{"formula": "fcc Rh", "xc": "DFT (PBEsol)", "volume per atom [A^3/atom]": 13.5, "observed": "volume 13.75 Å³/atom (diffraction)"}
{"formula": "Cu3SbTe4", "sg": "Pmm2", "case": "Aem2 order", "xc": "DFT (PBEsol)", "volume per atom [A^3/atom]": 27.3}
{"formula": "Zr₃ScPt₄Pd₈", "sg": "#139", "xc": "r2SCAN meta-GGA", "volume per atom [A^3/atom]": 16.0}
{"formula": "Ba2Ag2ZrSe4S", "sg": "Cm", "xc": "DFT (PBEsol)", "volume per atom [A^3/atom]": 25.3}
{"formula": "CaAuAl", "sg": "#62", "xc": "r2SCAN meta-GGA", "volume per atom [A^3/atom]": 21.3}
{"formula": "Co₇GeSi₆", "sg": "#123", "xc": "MACE-MPA-0 (machine-learned potential)", "volume per atom [A^3/atom]": 10.7}
{"formula": "Ca₃NiN₂O", "sg": "#123", "xc": "r2SCAN meta-GGA", "remark": "not the ground state", "volume per atom [A^3/atom]": 14.9}
{"formula": "Cs₂LiSbCl₆", "sg": "#225", "xc": "r²SCANh", "volume per atom [A^3/atom]": 28.8}
{"formula": "CsNiO₂", "sg": "#63", "case": "spins ferromagnetic", "xc": "r2SCAN meta-GGA", "volume per atom [A^3/atom]": 21.8}
{"formula": "CaZrN₂", "sg": "#122", "xc": "HSE06 hybrid DFT", "volume per atom [A^3/atom]": 16.7}
{"formula": "Ir₇Sn", "sg": "#225", "xc": "r2SCAN meta-GGA", "volume per atom [A^3/atom]": 14.9}
{"formula": "ScNaSnS₄", "sg": "#74", "xc": "PET-OMat-S (machine-learned potential)", "volume per atom [A^3/atom]": 24.0}